Calculations on rhombohedral V2MoB6 (R-3m) with PBEsol yield an incompressibility of 308 GPa.
With r²SCAN, we obtain for MoAl3 (Pm-3m) (remark: doubtful: the cell is unstable against strain in DFT) an incompressibility of 134 GPa.
With PET-MAD-S 1.6 (machine-learned potential), we obtain for trigonal WMoBSi (P3m1) an E_f of -0.14 eV per atom.
Calculations on CdTe (+1.5% biaxial strain parallel to (001)) with LDA yield a m_h* (harmonic average over directions) of 0.112 m₀, an E_strain of 1.493 meV per atom and an average of the two in-plane principal stresses (tension taken as positive) of 0.623 GPa. As measured, unstrained CdTe (F-43m) has a hole mass of 0.72 m_e.
With PBEsol, we obtain for rhombohedral ScGaN2 (R-3m) (-1% biaxial strain parallel to (0001)) an incompressibility of 235 GPa.
With PBE, we obtain for cubic Ga4Sb3As (P-43m) an average DOS within approximately ±0.4 eV of the Fermi level of 0.041 states/eV per atom and an enthalpy of mixing ΔH_mix from the F-43m end members GaSb and GaAs of 19.64 meV per atom.
Calculations on antifluorite Li2S (-2% [111] uniaxial strain) with PET-OMAD-S (machine-learned potential) yield a mean atomic volume of 14.9 Å³/atom. In experiments on unstrained Li2S (Fm-3m), the volume is 15.62 Å³/atom (diffraction).
Calculations on NbSiAs (P4/nmm) (at 2 GPa) with r²SCAN yield a ρλ figure of merit for c-axis transport of 59.64 10⁻¹⁶ Ω m².
Calculations on orthorhombic K2AgP (Cmcm) with PBEsol yield a calculated energy band gap of 1.14 eV.
With LDA, we obtain for hexagonal NbB2 ([0001] axis strained by +1%, remaining dimensions unchanged) an average DOS within approximately ±0.2 eV of the Fermi level of 0.341 states/eV per atom and an average Fermi velocity of 8.221 10⁵ m/s.
With PBEsol, we obtain for cubic Sr3PbSe4 (Pm-3m) a S-wave velocity of the polycrystalline material of 2.230 km/s and an elastic-constant Debye temperature T_D of 238.8 K.
With PBEsol, we obtain for D022 NbAl3 (I4/mmm) (+1% [110] uniaxial strain) a lowest zone-center optical phonon frequency (negative if imaginary) of 172.8 cm-1.
With PBEsol, we obtain for rock salt ScN (Fm-3m) a mean atomic volume of 11.1 Å³/atom. When it is measured, the volume is 10.94 Å³/atom (diffraction).
Calculations on L12 MgAg3 (-2.4% biaxial strain parallel to (001)) with PET-OMat-S (machine-learned potential) yield an E_strain of 4.948 meV per atom and an average of the two in-plane principal stresses (tension taken as positive) of -1.793 GPa.
Calculations on tetragonal ScAlAs2 (P-4m2) with LDA yield a m_h* (harmonic average over directions) of 0.835 m₀.
Calculations on trigonal ScYAlN3 (P3m1) with MACE-MPA-0 (machine-learned potential) yield a mean atomic volume of 11.6 Å³/atom.
Calculations on ZnO (+3.6% biaxial strain parallel to (0001)) with PBEsol yield an incompressibility of 123 GPa. Experiment gives unstrained ZnO (P63mc) a bulk modulus of 141.4 GPa.
Calculations on hexagonal CdPt (P-6m2) with PBEsol yield a calculated energy band gap of 0.00 eV.
With PBEsol, we obtain for tetragonal Zr2Ni (I4/mcm) (at 6 GPa) (remark: doubtful: the k-mesh, or the interpolation on it, may be too coarse) an electron-phonon coupling strength λ of 0.788.
Calculations on HfZr2AlN4 (I-4m2) with PBE (remark: doubtful: it includes the strain energy of another functional's geometry) yield an E_f of -1.47 eV per atom.
Calculations on cubic antiperovskite Ca3NSb with PBEsol yield a mean atomic volume of 22.3 Å³/atom. When it is measured, the volume is 22.87 Å³/atom (diffraction).
Calculations on B1 BaS with HSE06@PBE yield a calculated energy band gap of 3.00 eV. Experiment gives BaS (Fm-3m) a band gap of 3.8 eV (rock salt).
With r²SCAN, we obtain for hexagonal TiNb2CN2 (P-6m2) (remark: doubtful) a c-axis unscreened plasma energy of 3.695 eV.
With PBE, we obtain for cubic Sc3PbSe4 (Pm-3m) an incompressibility of 69 GPa.
With PBEsol, we obtain for rutile-type SiO2 (-1% [100] uniaxial strain) an incompressibility of 302 GPa. In experiments on unstrained SiO2 (stishovite, P42/mnm), the bulk modulus is 316 GPa (adiabatic).
With PBEsol, we obtain for bcc Cr a mean atomic volume of 11.1 Å³/atom. Experiment gives it a volume of 11.99 Å³/atom (diffraction).
Calculations on tetragonal RuIr (P4/mmm) with PW91 yield a calculated energy band gap of 0.00 eV.
Calculations on hexagonal MgTi3B8 (P6/mmm) with PET-OMAD-S (machine-learned potential) yield a polycrystalline shear modulus in the Voigt-Reuss-Hill approximation of 218.6 GPa, a VRH Young's modulus of 483.3 GPa, an elastic constant C11 of 559.5 GPa, an elastic constant C12 of 34.86 GPa, an elastic constant C13 of 72.11 GPa and an elastic constant C33 of 380.5 GPa.
With PBEsol, we obtain for tetragonal LiAg (P4/nmm) (superlattice period 2 + 2) a calculated energy band gap of 0.00 eV.
Calculations on trigonal VNbCB (P3m1) with PBEsol yield an elastic constant C13 of 190.7 GPa, an elastic constant C33 of 473.3 GPa, an elastic constant C44 of 226.2 GPa, a Drude ħω_p (rms average over x, y and z) of 5.999 eV, a Drude ħω_p (ab-plane component) of 5.857 eV and a c-axis unscreened plasma energy of 6.272 eV.
With PET-MAD-S 1.6 (machine-learned potential), we obtain for hexagonal HfAl2 (P6/mmm) a mean atomic volume of 17.4 Å³/atom.
Calculations on HfTi2C2N (P-3m1) with PBEsol yield an average DOS within approximately ±0.2 eV of the Fermi level of 0.237 states/eV per atom, a polycrystalline shear modulus in the Voigt-Reuss-Hill approximation of 199.9 GPa, a VRH Young's modulus of 480.0 GPa, an elastic constant C11 of 529.2 GPa, an elastic constant C12 of 133.3 GPa and an elastic constant C13 of 139.4 GPa.